defect stannite ZnIn2Se4 in I-42m
functional: hybrid DFT (HSE06)
calculated band gap: 1.81 eV
experiment: ZnIn2Se4 (I-42m): band gap = 1.82 eV (film, 293 K, optical absorption)

Li₂BaMg(PO₄)₂ in P-3
functional: hybrid DFT (HSE06)
calculated band gap: 7.88 eV

ZrCuSiAs-type LaZnAsO in P4/nmm
functional: DD-r2SCANH with spin-orbit coupling
calculated band gap: 1.36 eV
experiment: band gap = 1.5 eV (tetragonal ZrCuSiAs-type, quoted from earlier work)

AgInP2Se6 in P-31c
functional: DFT (r2SCAN)
calculated band gap: 0.98 eV

scheelite-type BaWO4 in I41/a
functional: DFT (r2SCAN)
calculated band gap: 5.24 eV

DySI in Pmmn
functional: DFT (r2SCAN)
remark: 4f levels left out
calculated band gap: 3.13 eV

CaMnO₄ in I4₁/amd
functional: DFT (r2SCAN)
calculated band gap: 0.00 eV

NaZnH₃ in Pbcm
functional: DFT (r2SCAN)
calculated band gap: 4.01 eV

LiMn₂Cl₆ in Fdd2
functional: r2SCAN+U
calculated band gap: 0.50 eV

Co₇Zn in Im-3m
functional: DFT (r2SCAN)
calculated band gap: 0.00 eV

Ba₂VSi₂O₇I in P4bm
functional: r2SCAN+U
calculated band gap: 2.08 eV

Ac2MgO4 in I4/mmm
functional: hybrid DFT (HSE06)
calculated band gap: 3.51 eV

stannite-type Cu₂ZnSiTe₄
functional: hybrid DFT (HSE06)
calculated band gap: 1.04 eV
experiment: band gap = 1.47 eV (stannite, 300 K, direct)

KCuCoS2 in Cccm
functional: DFT (r2SCAN)
calculated band gap: 0.65 eV

RbCaBr₃ in Pnma
functional: hybrid DFT (HSE06)
calculated band gap: 5.96 eV

fcc Nd in Fm-3m, spin-unpolarized
functional: DFT-PBE
remark: 4f levels left out
calculated band gap: 0.00 eV
experiment: Nd (phase not stated): band gap = 0 eV (metallic, no gap)

MgAuAs in P6₃mc
functional: hybrid DFT (HSE06)
calculated band gap: 0.00 eV

Sc2PtHgSn2 in P-4m2
functional: hybrid DFT (HSE06)
calculated band gap: 0.34 eV

FeAlO2(OH)2 in Fdd2
functional: hybrid DFT (HSE06)
calculated band gap: 3.62 eV

AgAsF₆ in R-3m
functional: DD-r2SCANH with spin-orbit coupling
calculated band gap: 7.71 eV

ZnBe₂N₂ in P6₃mc
functional: hybrid DFT (HSE06)
calculated band gap: 3.66 eV

Tm2SiI2 in R-3m
functional: optB86b-vdW
remark: 4f levels left out
calculated band gap: 0.00 eV

ZnGeTe₂ in Pnma
functional: hybrid DFT (HSE06)
calculated band gap: 1.65 eV

AgBi2S3Cl in P21/m
functional: hybrid DFT (HSE06)
calculated band gap: 1.45 eV